Simulation summary

With PBEsol, we obtain for a Cd substitutional on Ga in ordered Ga0.5Al1.5O3 (R3) (1 out of 4) a unit-cell edge length a of 4.872 angstrom, a cell length c of 13.20 angstrom, a mean distance between the dopant and its 6 nearest neighbours of 2.189 angstrom and a volume change per atom of 2.261 %. With LDA, we obtain for a thin (10-10)-oriented layer of Cr1 Te1 (≈10 Å thick, Te → S substitution at the outermost Te sites) a calculated band gap of 0.00 eV. Calculations on the (010) surface of In3AlP4 (Cm) (4.1 Å film) with PBE yield an average nearest-neighbour interatomic distance of 2.418 angstrom, a film thickness (nucleus to nucleus) of 2.848 angstrom and a shortest interatomic distance d_min of 2.309 angstrom. When ZnWO4 (P2/c) is measured, the volume is 11.03 Å³/atom (diffraction). Calculations on ZnWO4 (P2/c) with SevenNet-0 (machine-learned potential) yield a V/N of 11.6 Å³ per atom. With r²SCAN+D3(BJ)-ATM, we obtain for Al4 La3 O12 Y1 (Im-3m) a formation energy from the elements of -3.64 eV/atom. Calculations on Ba1 O6 Sr1 Ti2 (R3m) with PBEsol yield a formation energy from the elements of -3.20 eV/atom. Calculations on a neutral missing Pt atom in Pt1 S4 Ti1 (P-3m1) (24 atoms/cell) with LDA yield a near-Fermi-level density of states (DOS, window half-width ≈ 0.4 eV) of 0.396 states/eV per atom. With PBEsol, we obtain for neutral Si on the Cr site in A15 Cr3Si (32 atoms/cell) a mean outward relaxation of the nearest neighbours around the defect of 0.006 angstrom and a maximum host-atom displacement Δr_max of 0.022 angstrom. In the lab, Ga0.6Al0.4Sb (alloy, F-43m) shows a band gap of 1.16 eV (300 K, cast ingot, p-type 8.6e17 to 2.8e18 cm-3, optical). With LDA, we obtain for a (11-20)-oriented surface of ordered Ga0.6Al0.4Sb (R3m) (6.6-Å-thick slab) (remark: doubtful: the gap is so narrow that the bands may be crossed or inverted) a calculated band gap of 0.10 eV. In experiments on AlP (F-43m), the formation enthalpy is -39.8 kcal/mol (298 K). Calculations on zinc-blende AlP (F-43m) with r²SCAN+rVV10 (remark: doubtful: it includes the strain energy of another functional's geometry) yield a formation energy from the elements of -0.73 eV/atom. With HSE06, we obtain for a two-dimensional (2D) nanosheet of Cr1 P2 Se8 V1 (C2) (N = 2 layers) a maximum local spin moment of 3.231 Bohr magnetons. With PBEsol, we obtain for a two-dimensional (2D) nanosheet of Hf1 Se16 Sn4 Zr3 a near-Fermi-level density of states (DOS, window half-width ≈ 0.4 eV) of 0.225 states/eV per atom and a ΔE_mix vs. isostructural 2D HfSnSe4 and 2D ZrSnSe4 of -0.007 meV per atom.